Computed values

Calculations on CuNi2Zn3 [P4/mmm, no. 123] with MACE-MPA-0 (machine-learned potential) yield an elastic constant C44 of 93.04 GPa.
With r2SCAN+rVV10, we obtain for As substituting for Si in Pd2Ni2SiGe3 [Pm] (1 in 4) a density of states within about 0.4 eV of the Fermi level of 0.337 states/eV per atom.
With MS2, we obtain for CsGaS2-mC16 [C2/c, no. 15] a calculated band gap of 3.58 eV.
Calculations on FeCl3 [P312] with rev-vdW-DF2 yield a volume of 22.6 Å³ per atom. In experiments on FeCl3 (R-3), the volume is 23.04 Å³/atom (diffraction).
Calculations on a (100) slab of NbTi [Cmmm, no. 65] (4.8 Å thick film) with PBEsol yield a work function of 3.61 eV.
Calculations on the (001) surface of MgSiO3 [C2/m] (22.1 Å film) with PBEsol yield a calculated smallest direct gap of 2.796 eV. In experiments on bulk MgSiO3 (enstatite, Pbca), the band gap is 8.8 eV (300 K, normal-incidence specular reflectance).
Calculations on Rh3Cu2Pd [P-62m] with LDA yield a net moment of 0.00 μB per atom.
Calculations on the Vac_Ti[0] defect in Co3Ge2SiTi3 [P3, no. 143] (27-atom simulation cell, with respect to the elemental phases) with r2SCAN (remark: doubtful: it includes the strain energy of another functional's geometry) yield a defect formation energy of 2.74 eV.
Calculations on a (11-20) slab of GeHgSb2 [R3m, no. 160] (6.7 Å thick film) with LDA yield a surface energy of 0.39 J/m².
With PBE, we obtain for a (100) slab of Pd2Rh [C2/m, no. 12] (20.2 Å thick film) a surface energy of 1.70 J/m².
Calculations on a (100) slab of O2Ti-B (17.6 Å thick film) with LDA+U (remark: doubtful: it includes the strain energy of another functional's geometry) yield a surface energy of 1.12 J/m². Experiment gives O2Ti (rutile, P42/mnm) a mean surface energy of 2.2 J/m² (surface enthalpy).
Calculations on the Al_Ga[0] defect in Al2GaInO6 [R3, no. 146] (calculated in a cell of 40 atoms) with PBE yield a calculated widest gap near the Fermi level of 3.303 eV and a calculated gap between filled and empty levels of 3.303 eV.
With PBEsol, we obtain for the (001) surface of InCl [Cmcm] (11.2 Å film) an electron affinity of 3.48 eV.
Calculations on the (110) surface of BeTe [F-43m] (5.9 Å film) with PBEsol yield a mean distance to the nearest neighbour of 2.382 Å, a distance between the film's outermost nuclei of 4.279 Å and a shortest distance between two atoms of 2.368 Å.
Calculations on Ge2Si4Ta2Ti [C2, no. 5] with PBEsol yield a density of states within about 0.4 eV of the Fermi level of 0.287 states/eV per atom.
With PBE, we obtain for the (100) surface of PdAuCu2Sn2 [I4mm] (8.0 Å film) a density of states within about 0.2 eV of the Fermi level of 0.367 states/eV per atom.
Calculations on a (100) slab of tetragonal CsO2 [I4/mmm, no. 139] (11.2 Å thick film) with PBE+D3 yield a density of states within about 0.2 eV of the Fermi level of 2.303 states/eV per atom.
With PBE, we obtain for the (11-20) surface of Ga4C3 [R-3m] (5.1 Å film) a work function of 4.27 eV.
Calculations on a (11-20) slab of MoN2Nb [P-6m2, no. 187] (4.3 Å thick film) with r2SCAN yield a surface energy of 2.57 J/m².
Calculations on the (101) surface of NaGaSe2 [I4/mcm] (9.9 Å film) with PBE0@PBE yield a calculated band gap of 3.50 eV.
With rev-vdW-DF2, we obtain for a nanosheet of α-SeSn (number of layers: 1) (remark: doubtful) a hole mass (harmonic mean over directions) of 0.125 m_e.
Calculations on a (110) slab of SeZn (18.3 Å thick film) with LDA yield an ionization potential of 5.89 eV. In experiments on it, the ionisation energy is 6.82 eV ((110) face).
With PW91, we obtain for the Ta_Zr[0] defect in C3Ta2Zr [P-3m1, no. 164] (calculated in a cell of 24 atoms) a density of states within about 0.4 eV of the Fermi level of 0.311 states/eV per atom.
With SevenNet-l3i5 (machine-learned potential), we obtain for the P_O defect (site 4 of 4) in MgO6Ta2 [Pmn21, no. 31] (1 of 24 replaced) a substitution energy of 6.50 eV.